Computed values

Cr [Im$\bar{3}$m] was studied in OFR2, where its volume equals 11.1 Å³ per atom. Experimentally, it has a volume of 11.99 Å³/atom (diffraction). Within PET-OMat-S (machine-learned potential), Sc$_4$Sb$_2$PSe [P4/mmm] is found to have a volume of 22.7 Å³ per atom. Within MACE-MPA-0 (machine-learned potential), CoNiAu$_2$Sn$_8$ [Cmmm] is found to have a volume of 23.4 Å³ per atom. Within HSE06 hybrid DFT, MgGaAlSe2TeS [P1] (P1 order with 100% unlike pairs) is found to have a volume of 26.5 Å³ per atom. Within PET-MAD-S 1.6 (machine-learned potential), Bi2Sn3Sb6 [R3m] (at 1 GPa) is found to have a volume of 30.4 Å³ per atom. O [Cmcm] (starting from the Cmcm structure) was studied in HSE06+D3(BJ) (remark: doubtful: it relaxed to a cell whose proportions differ from the given one's by over 8%), where its volume equals 12.8 Å³ per atom. VCrPt$_6$ [P$\bar{6}$m2] was studied in HISS (remark: doubtful: the cells may be in different spin or electronic states, so their differences needn't come from the stated change), where its volume equals 15.1 Å³ per atom. MgLaIrGe2 [C2] was studied in DFT (PBEsol), where its volume equals 19.5 Å³ per atom. Within HSE06 hybrid DFT, Ca$_5$Se$_4$Te [I4/m] is found to have a volume of 27.5 Å³ per atom. Ru$_2$RhNi$_2$Ga$_5$ [R$\bar{3}$m] was studied in DFT-LDA, where its volume equals 12.6 Å³ per atom. He [Im$\bar{3}$m] (at 1.5 GPa) was studied in PET-OMAD-S+D3(BJ) (machine-learned potential), where its volume equals 11.2 Å³ per atom. Ti$_3$AuIn$_2$ [P4/mmm] was studied in PET-OMat-S (machine-learned potential), where its volume equals 18.5 Å³ per atom. Within SOGGA11, Ga$_7$N$_3$As$_3$Sb [Imm2] (+1% axial strain in the [100] direction) is found to have a volume of 18.0 Å³ per atom. Cs$_3$SO$_4$Br [P$\bar{4}$3m] was studied in r2SCAN+rVV10, where its volume equals 29.8 Å³ per atom. Within PET-OMAD-S (machine-learned potential), CdZn$_4$S$_3$Te$_2$ [Imm2] is found to have a volume of 23.6 Å³ per atom. Fe$_6$GaGe [P4/mmm] ((001) biaxial strain, ε = -1.5%) was studied in SevenNet-0 (machine-learned potential), where its volume equals 12.0 Å³ per atom.